Computed values

Formula  Space group  expt.  Functional  Result
cubic double perovskite Ba2LuBiO6  -  -  HSE06 hybrid DFT  theoretical band gap 3.50 eV
Li3Mg2Cu2Al  I-4m2  -  r2SCAN meta-GGA  net moment 0.00 μB per atom
MnUO4  Cmmm  MnUO4 (Imma): volume = 13.06 Å³/atom (diffraction)  r2SCAN+U  volume 13.1 Å³ per atom
Mg3Au  Pm-3m  -  r2SCAN meta-GGA  density 5.75 g/cm³; cohesive energy 2.46 eV/atom; states at Fermi level 0.295 per eV per atom
CsAu(OH)4  Amm2  -  r2SCAN+rVV10  net moment 0.00 μB per atom
Sr3AsCl3  Pm-3m  -  HSEsol  theoretical least direct gap 2.30 eV; density 3.37 g/cm³; energy above competing phases 2 meV/atom
LiGdF4  I41/a  -  r2SCAN+rVV10  energy of formation -4.03 eV per atom
Cs5S2Cl  P212121  -  HSE06 hybrid DFT  theoretical band gap 3.13 eV
Fe2PtGa  F-43m  -  r2SCAN meta-GGA  largest atomic moment 3.03 μB; magnetisation 1.22 T; size of the spin polarisation at Fermi level 30 %; lead of parallel spins over the best other order 149 meV per magnetic atom
Tl2ZnBr4  P212121  -  r2SCAN+rVV10  volume 32.3 Å³ per atom
SrSmAlO4  I4mm  -  r2SCAN meta-GGA  energy of formation -3.45 eV per atom
Fr9Mn2O2F9  I4/mmm  -  r2SCAN+U  energy of formation -2.59 eV per atom
FeO  C2/m  FeO (wüstite, NaCl type, Fm-3m): density = 5.7 g/cm³ (iron-deficient Fe1-xO)  r2SCAN+U  density 5.59 g/cm³; states at Fermi level 0.15 per eV per atom
K2CoSb2  Cmmm  -  the learned potential PET-OMATPES, at its own relaxed structure and not DFT's  volume, as a learned potential alone relaxes it 30.98 Å³ per atom; formation energy, as a learned potential alone relaxes it -0.286 eV per atom; energy above rivals, as a learned potential alone relaxes it 203 meV per atom
Li2Cu3MgO6  P-1  -  r2SCAN meta-GGA  net moment 0.00 μB per atom
BeB2O4  Cmc21  -  r2SCAN meta-GGA  volume 6.9 Å³ per atom
LaCuSiS4  Ama2  -  HSE06 hybrid DFT  theoretical band gap 2.73 eV
Cu2SiTe3  Cc  -  r2SCAN meta-GGA  volume 26.0 Å³ per atom
NdIrGe  Pnma  -  DFT (PBE)  volume 20.2 Å³ per atom
ZnIn2Te4  R3m  ZnIn2Te4 (phase not stated): smallest direct gap = 1.87 eV (300 K, unpolarized reflection)  r2SCAN+rVV10  theoretical least direct gap 0.61 eV
Mg6WMoO12  R-3  -  r2SCAN meta-GGA  net moment 0.00 μB per atom
CdPO3F  R-3  -  r2SCAN+rVV10  density 4.33 g/cm³; energy above competing phases 54 meV/atom; cohesive energy 4.62 eV/atom
Ca3ZnN4  P4/mmm  -  r2SCAN meta-GGA  energy of formation -0.68 eV per atom
Mn2Os  Pnma  -  r2SCAN meta-GGA  density 12.20 g/cm³; cohesive energy 4.92 eV/atom; states at Fermi level 0.70 per eV per atom